{"compound": "Pb2CdS2Se", "space_group": "P-3m1", "method": "DFT-PBEsol", "remark": "doubtful", "ε_s": 83.3}
{"compound": "InTaO4", "space_group": "C2/m", "method": "DFT-PBEsol", "ε_s": 11.7}
{"compound": "RbIBr", "space_group": "C2/m, No. 12", "method": "DFT (r2SCAN)", "ε_s": 8.3}
{"compound": "Ca₂C₃ (calcium carbide)", "space_group": "Pnnm, No. 58", "method": "DFT-PBEsol", "ε_s": 11.5}
{"compound": "BaBi₂ZrO₆ (barium bismuth zirconium oxide)", "space_group": "R3̄, No. 148", "system": "at 4.5 GPa", "method": "DFT (r2SCAN)", "ε_s": 57.7}
{"compound": "MgB₂GeN₄", "space_group": "I4̄2m, No. 121", "system": "uniaxial strain ε = +1.2% along [100]", "method": "DFT-PBEsol", "ε_s": 11.5}
{"compound": "intermetallic LiTiPtAl", "space_group": "F4̄3m, No. 216", "method": "DFT-PBEsol", "ε_s": 29.4}
{"compound": "Rb2NaRhBr6", "space_group": "P-3m1", "method": "DFT (r2SCAN)", "ε_s": 6.4}
{"compound": "Sr2LiO2Br", "space_group": "R-3m", "method": "DFT-PBEsol", "ε_s": 7.5}
{"compound": "Ag₂CuC₃N₃SeS₂", "space_group": "Cm, No. 8", "method": "DFT-PBEsol", "ε_s": 5.9}
{"compound": "Be₂Cd₂S₃Se", "space_group": "R3m, No. 160", "method": "DFT-PBEsol", "ε_s": 9.3}
{"compound": "KNa4F5", "space_group": "R-3m", "method": "DFT-PBEsol", "ε_s": 5.7}
{"compound": "wurtzite zinc(II) sulfide", "space_group": "P6₃mc, No. 186", "method": "DFT-PBEsol", "ε_s": 8.8, "experimental value": "ZnS (F-43m): static permittivity 8.9 (300 K, oscillator fit to infrared reflectivity)"}
{"compound": "InAlP2", "space_group": "R3m", "system": "+1% biaxial strain in the (11-20) plane", "method": "DFT (r2SCAN)", "ε_s": 11.0}
{"compound": "MgSiO3 post-perovskite", "space_group": "Cmcm", "system": "+2% uniaxial strain along [010], other dimensions held", "method": "DFT (r2SCAN)", "ε_s": 15.4, "experimental value": "unstrained MgSiO3 (phase not stated): static permittivity 6 (ceramic, at 1 MHz)"}
{"compound": "Sr₃CaSe₄ (strontium calcium selenide)", "space_group": "Cmmm, No. 65", "method": "DFT-PBEsol", "ε_s": 11.9}
{"compound": "LaScTa₂O₈ (lanthanum scandium tantalum oxide)", "space_group": "C2, No. 5", "system": "-2% (100) biaxial strain", "method": "DFT (r2SCAN)", "ε_s": 28.5}
{"compound": "AlInWO6", "space_group": "P312", "method": "DFT-PBEsol", "ε_s": 28.2}
{"compound": "RbMgRhCl₆ (rubidium magnesium rhodium chloride)", "space_group": "P312, No. 149", "method": "DFT-PBEsol", "ε_s": 5.6}
{"compound": "AgPbSeF", "space_group": "P4/nmm", "system": "-1% biaxial strain in the (001) plane", "method": "DFT (r2SCAN)", "ε_s": 84.7}
{"compound": "AuInTe₂ (gold indium telluride)", "space_group": "I4̄2m, No. 121", "method": "DFT-PBEsol", "remark": "doubtful", "ε_s": 12.7}
{"compound": "KNaTiF₆ (potassium sodium titanium fluoride)", "space_group": "P312, No. 149", "system": "+2% (101̄0) biaxial strain", "method": "DFT-PBEsol", "ε_s": 6.0}
{"compound": "TeO₂ (tellurium(IV) oxide)", "space_group": "C2, No. 5", "method": "DFT-PBEsol", "ε_s": 22.5, "experimental value": "TeO2 (P41212): static permittivity 23.4 (single crystal, 298 K)"}
{"compound": "Ba₄Si₃GeO₁₂", "space_group": "P1, No. 1", "method": "DFT-PBEsol", "ε_s": 13.0}
{"compound": "AgInTe₂ (silver indium ditelluride)", "space_group": "I4̄2m, No. 121", "method": "DFT-PBEsol", "remark": "doubtful", "ε_s": 14.2, "experimental value": "AgInTe2 (I-42d): static permittivity 8.1 (300 K, E perpendicular to [111])"}
{"compound": "K3RbF4", "space_group": "Cmmm", "method": "DFT-PBEsol", "ε_s": 6.6}
{"compound": "Ba₄Tl₃InSb₄ (barium thallium indium antimonide)", "space_group": "Cm, No. 8", "method": "DFT-PBEsol", "remark": "doubtful", "ε_s": 18.8}
{"compound": "zinc metagermanate ilmenite", "system": "ε_biax = +3% in the (112̄0) plane, all other strains zero", "method": "DFT-PBEsol", "ε_s": 21.4}
{"compound": "SnCdNaTlS₄", "space_group": "I4̄, No. 82", "method": "DFT-PBEsol", "ε_s": 17.7}
{"compound": "CaGe₄O₉", "space_group": "C2, No. 5", "method": "DFT-PBEsol", "ε_s": 14.0}
{"compound": "AlPS₂TeSe", "space_group": "P1, No. 1", "system": "2/2 superlattice", "method": "DFT-PBEsol", "remark": "doubtful", "ε_s": 10.8}
{"compound": "KTlPb₂Cl₆ (potassium thallium lead chloride)", "space_group": "R3, No. 146", "system": "+2% (101̄0) biaxial strain", "method": "DFT-PBEsol", "ε_s": 18.2}